Simulation summary

[DFT (PBE)] ordered Mg0.5Zn0.5Se (P3m1, #156), arsenic substituting for selenium (next to 4 Mg), 1 in 16 (remark: doubtful: the moment doesn't fit the electron count, so bands are partly filled on this k-mesh): computed maximum gap around the Fermi energy = 1.116 eV, computed electronic gap between occupied and empty levels = 0.000 eV
[HSE06 hybrid DFT] SiC (I-4m2), neutral C-on-Si antisite, under +1% of biaxial strain in the (001) plane, 32-atom cell: computed maximum gap around the Fermi energy = 2.092 eV, computed electronic gap between occupied and empty levels = 2.092 eV [experiment: undoped SiC (6H, P63mc): band gap = 2.86 eV (300 K)]
[GFN1-xTB (tight binding)] GeC, sheet: computed maximum gap around the Fermi energy = 2.380 eV, computed electronic gap between occupied and empty levels = 2.380 eV
[HSE06 hybrid DFT] WSSe, nanosheet: computed maximum gap around the Fermi energy = 2.296 eV, computed electronic gap between occupied and empty levels = 2.296 eV
[r2SCAN meta-GGA] MnSe2O6 (P21/c, #14): computed maximum gap around the Fermi energy = 2.061 eV, computed electronic gap between occupied and empty levels = 2.061 eV
[DFT (PBE)] ordered W0.75Mo0.25O3 (Pmm2, #25), tantalum substituting for tungsten (site 1 of 2), 1 in 6: computed maximum gap around the Fermi energy = 0.725 eV, computed electronic gap between occupied and empty levels = 0.000 eV
[HSE06 hybrid DFT] ordered SnS1.25Se0.75 (P3m1, #156), neutral selenium-on-tin antisite (site 2 of 4), 36-atom cell: computed maximum gap around the Fermi energy = 1.283 eV, computed electronic gap between occupied and empty levels = 1.283 eV [experiment: undoped SnS1.25Se0.75 (alloy, P-3m1): optical gap = 1.71 eV (300 K, piezoreflectance)]
[HSEsol] macedonite (PTO), chlorine substituting for oxygen (next to 1 Ti), 5.56% Cl (remark: doubtful: the step to a band edge, which was taken from another method's bands, may not hold here): computed maximum gap around the Fermi energy = 1.929 eV, computed electronic gap between occupied and empty levels = 0.203 eV
[revTPSS] GaAl2Sb3 (P3m1), P substituting for Sb (next to 1 Al and 3 Ga), 1 in 12: computed maximum gap around the Fermi energy = 0.324 eV, computed electronic gap between occupied and empty levels = 0.324 eV
[PW91] B1 magnesium oxide, bismuth substituting for magnesium, 1 in 16 (remark: doubtful: the moment doesn't fit the electron count, so bands are partly filled on this k-mesh): computed maximum gap around the Fermi energy = 3.523 eV, computed electronic gap between occupied and empty levels = 0.000 eV [experiment: undoped MgO (magnesia, Fm-3m): band gap = 7.8 eV]
[PBE+D3(BJ)] ordered AlP0.25As0.5Sb0.25 (Pm, #6), germanium substituting for arsenic (site 1 of 2), 25% Ge: computed maximum gap around the Fermi energy = 0.774 eV, computed electronic gap between occupied and empty levels = 0.000 eV
[r2SCAN meta-GGA] alpha-aluminium fluoride, cadmium substituting for aluminum, 1 in 8: computed maximum gap around the Fermi energy = 7.597 eV, computed electronic gap between occupied and empty levels = 0.000 eV [experiment: undoped AlF3 (R-3c): band gap = 11.0 eV (approximate value)]